VMnP2 (vanadium manganese phosphide) in P-3m1 / DFT (r2SCAN) / mean atomic volume 14.1 Å³/atom
delta-vanadium nitride, ISPIN = 1 / DFT (r2SCAN) / mean atomic volume 8.6 Å³/atom; vs measured: VN (Fm-3m): volume = 8.79 Å³/atom (diffraction)
AgSn2Sb3 (silver tin antimonide) in Cc / DFT (r2SCAN) / mean atomic volume 34.1 Å³/atom
Mn4Fe3In2 intermetallic in P-1 / DFT (r2SCAN) / mean atomic volume 15.3 Å³/atom
YMg7Ni16O32 (yttrium magnesium nickel oxide) in I-42m / r2SCAN+U / mean atomic volume 10.2 Å³/atom
Sr2Pd5As3 in Ibam / DFT (r2SCAN) / mean atomic volume 20.0 Å³/atom
AgCd3(H2PO3)8·4H2O in P1 / r2SCAN+rVV10 / mean atomic volume 10.1 Å³/atom
Ti2VO4 (titanium vanadium oxide) in C2/m / hybrid DFT (HSE06) / mean atomic volume 11.1 Å³/atom